First-principles data

With r2SCAN meta-GGA, we obtain for triclinic P2Se5 (phosphorus pentaselenide) [P-1] (non-spin-polarized) a volume of 31.8 Å³/atom. Experimentally, P2Se5 (P21/c) has a volume of 26.97 Å³/atom (295 K, diffraction).
Calculations on tetragonal barium titanium tantalum oxide Ba4TiTa3O12 [P4/mmm] with r2SCAN meta-GGA yield an energy of formation of -3.24 eV/atom.
With r2SCAN meta-GGA, we obtain for monoclinic lutetium vanadium manganese carbide Lu2VMnC3 [Cm] a volume of 13.1 Å³/atom.
With r²SCAN+U+rVV10, we obtain for rhombohedral WFeO3F3 [R3] a theoretical band gap of 3.00 eV.
With r2SCAN meta-GGA, we obtain for Ca7LaCo8N8 [P-4m2] a volume of 15.1 Å³/atom.
With r2SCAN meta-GGA, we obtain for tetragonal InO (indium monoxide) [I4/mmm] a shear modulus of 27.4 GPa and a Young's modulus of 75.1 GPa.
With r2SCAN meta-GGA, we obtain for rhombohedral silver tin fluoride Ag6SnF12 [R-3] a volume of 15.1 Å³/atom.
With r²SCAN+rVV10, we obtain for monoclinic nickel gallium antimonide Ni3Ga2Sb4 [P2_1/m] a theoretical band gap of 0.00 eV.
With DFT (PBEsol), we obtain for monoclinic Ti3OsIr intermetallic [C2/m] a net moment of 0.00 μB/atom.
Calculations on tetragonal ZnLaSiSb [P4/nmm] with r²SCAN+rVV10 yield an energy of formation of -0.67 eV/atom.
Calculations on monoclinic BiFeO3 (bismuth ferrite) [Cc] with r2SCAN meta-GGA yield a largest atomic moment of 3.73 μB, a magnetisation of 0.00 T and a lead of parallel spins over the best other order of -208.5 meV per magnetic atom. When BiFeO3 (R3c) is measured, the saturation magnetisation is 0.03213 T (298 K, weak ferromagnetism of thin film, fields up to 10 kOe, VSM). When BiFeO3 (perovskite, R3c) is measured, the ordered moment is 3.7 μB (for Fe, neutron diffraction).
With r2SCAN meta-GGA, we obtain for orthorhombic yttrium bismuth sulfide YBiS3 [Pnma] a density of 5.01 g/cm³ and a cohesive energy of 4.45 eV/atom.
Calculations on the (11-21) surface of TbPtIn [P-62m] with r2SCAN meta-GGA yield a surface energy of 1.17 J/m2.
With r²SCAN+U, we obtain for monoclinic copper molybdenum oxide Cu3Mo2O10 [P2_1/c] an energy of formation of -1.24 eV/atom.
Calculations on trigonal FeMn2LaSr2O9 [P-3c1] with r²SCAN+U yield a bulk modulus of 182 GPa.
With r2SCAN meta-GGA, we obtain for ScGa4N5 [Pmn21] an energy of formation of -0.93 eV/atom.
Calculations on monoclinic ruthenium vanadium oxide Ru2VO6 [Pc] with r²SCAN+U yield a density of 6.31 g/cm³ and an energy above competing phases of 3 meV/atom.
Calculations on rhombohedral Cs2Os2O11P2 [R32] with HSE06 hybrid DFT yield an energy of formation of -1.75 eV/atom.
Calculations on a (10-17) slab of rhombohedral AgGaS2 (silver gallium sulfide) [R-3m] with r2SCAN meta-GGA (remark: perhaps lowered by a distortion) yield a surface energy of 0.24 J/m2.
With r²SCAN+rVV10, we obtain for tetragonal SiB2O5 [P4_122] (non-spin-polarized) a volume of 12.4 Å³/atom.
With r2SCAN meta-GGA, we obtain for NiAs-type SnCu a volume of 18.6 Å³/atom. When it is measured, the volume is 19.33 Å³/atom (diffraction).
Calculations on triclinic sodium niobium oxide Na4NbO5 [P-1] with r2SCAN meta-GGA yield a volume of 12.5 Å³/atom.
Calculations on cubic nickel aluminum antimonide NiAlSb [F-43m] with r²SCAN+rVV10 yield a net moment of 0.00 μB/atom.
With r²SCAN+rVV10, we obtain for orthorhombic CdMgNd2Fr2Po6 [Amm2] a bulk modulus of 19 GPa.